| Crystal | Space group | System | experiment | Functional | Remark | Result |
|---|---|---|---|---|---|---|
| TaWAl₂ | #6 | - | - | HSE06 | - | frequency of the lowest Γ-point optical mode (negative values denote imaginary frequencies) 134.6 cm^-1 |
| Au₄Pd₃ | #139 | in the Au₄Cu₃ lattice | - | HSE06 | - | theoretical energy gap 0.00 eV |
| BaNiSn₂Ge | #107 | - | - | HISS | - | theoretical energy gap 0.00 eV |
| Hf₂Zr₂O | #164 | - | - | r²SCAN+rVV10 | - | mean density of states in a window of roughly ±0.2 eV centred on EF 0.685 states/eV per atom |
| infinite-layer SrCuO₂ | - | uniaxial strain ε = +3.6% along [110] | SrCuO2 (P4/mmm): a = 3.925 Å (synthesised at high pressure and temperature); unstrained SrCuO2 (Cmcm): density 5.32 g/cm³ (single crystal, X-ray density) | r²SCAN | - | a-axis lattice constant 3.960 Å; unit-cell parameter c 3.426 Å; crystal density 5.667 g cm⁻³; mean nearest-neighbour distance 2.139 Å; minimum distance from O to its nearest neighbors 1.980 Å; longest O–X distance (X = first-shell neighbor) 1.980 Å |
| WMoCoAl | #216 | - | - | LDA | - | volume per atom 13.5 Å^3/atom |
| Si₂Ge₃C | #44 | sheared by +1.5% between the [010] and [100] axes | - | GFN1-xTB (tight binding) | without LO-TO splitting | ω_max(Γ) 498 cm^-1 |
| W2Pt | I4/mcm | - | - | AM05 | - | volume per atom 16.0 Å^3/atom |
| PdSe₂F | #20 | - | - | LDA | doubtful: it includes the strain energy of another functional's geometry | formation enthalpy -0.62 eV atom⁻¹ |
| Ti₇NbC₄ | #160 | - | - | GFN1-xTB (tight binding) | - | elastic modulus C44 88.88 GPa; Voigt-Reuss-Hill Poisson ratio ν_VRH 0.306; polycrystalline longitudinal elastic wave velocity vl 7.600 km/s; speed of sound (shear waves, polycrystal) 4.021 km/s; Debye temperature (elastic) 585.0 K |
| zinc-blende ZnTe | - | biaxial ε∥ = +2.25%, (111) plane | unstrained ZnTe (zincblende, F-43m): band gap 2.3 eV | MS2 | - | theoretical lowest direct band-gap energy E_dir 1.323 eV |
| WSnSSe3 | Pmn21 | - | - | r²SCAN+rVV10 | - | crystal density 6.830 g cm⁻³; mean nearest-neighbour distance 2.534 Å; a-axis lattice constant 3.417 Å; b 6.554 Å; unit-cell parameter c 12.41 Å; mean distance between the tin site and the 6 closest atoms 2.783 Å |
| GaAlIn₂PAs₃ | #25 | - | - | PET-OMAD-S (machine-learned potential) | - | volume per atom 24.7 Å^3/atom |
| ZrTaC₂ | #164 | - | - | OFR2 | - | volume per atom 11.9 Å^3/atom |
| lithium hexahydridoplatinate(IV) | #225 | biaxial ε∥ = +3.6%, (001) plane | - | PBEsol | - | E_strain 3.966 meV/atom; mean in-plane stress σ∥ (positive = tensile) 2.264 GPa |
| LaPtSb | #156 | - | - | revTPSS | - | mean density of states in a window of roughly ±0.2 eV centred on EF 0.449 states/eV per atom; Fermi velocity averaged over the Fermi surface 3.895 10⁵ m/s |
| Mo₂SnS₂Se₄ | #156 | - | - | rVV10 | - | frequency of the lowest Γ-point optical mode (negative values denote imaginary frequencies) -57.06 cm^-1 |
| Ag₂TiCl₆ | #148 | - | - | vdW-DF3-opt1 | - | hole effective mass (harmonic mean over directions) 1.671 mₑ |
| Pb₅C₄Ge | #119 | - | - | PET-MAD-S 1.6 (machine-learned potential) | - | bulk modulus K 68 GPa |
| Au₄CuGaAs | #123 | - | - | HISS+SOC | doubtful: it relaxed to a cell whose proportions differ from the given one's by over 8% | mean density of states in a window of roughly ±0.2 eV centred on EF 0.257 states/eV per atom |
| RhPb2 | I4/mcm | on the lattice of RhSn2 | - | HSE06 | - | mean density of states in a window of roughly ±0.2 eV centred on EF 0.339 states/eV per atom |
| β-Sn | I41/amd | -2% biaxial strain in the (110) plane | unstrained Sn (I41/amd): volume 27.05 Å³/atom (diffraction) | PBEsol | - | volume per atom 26.3 Å^3/atom |
| Cd₃HgMn₂Te₆ | #156 | - | - | r²SCAN+rVV10 | not the ground state | volume per atom 33.6 Å^3/atom |
| AgAs₃O₆ | #10 | - | - | PBEsol | - | crystal density 5.395 g cm⁻³; mean nearest-neighbour distance 1.971 Å; a-axis lattice constant 3.995 Å; b 5.154 Å; unit-cell parameter c 6.503 Å; β (conventional cell) 99.83 deg |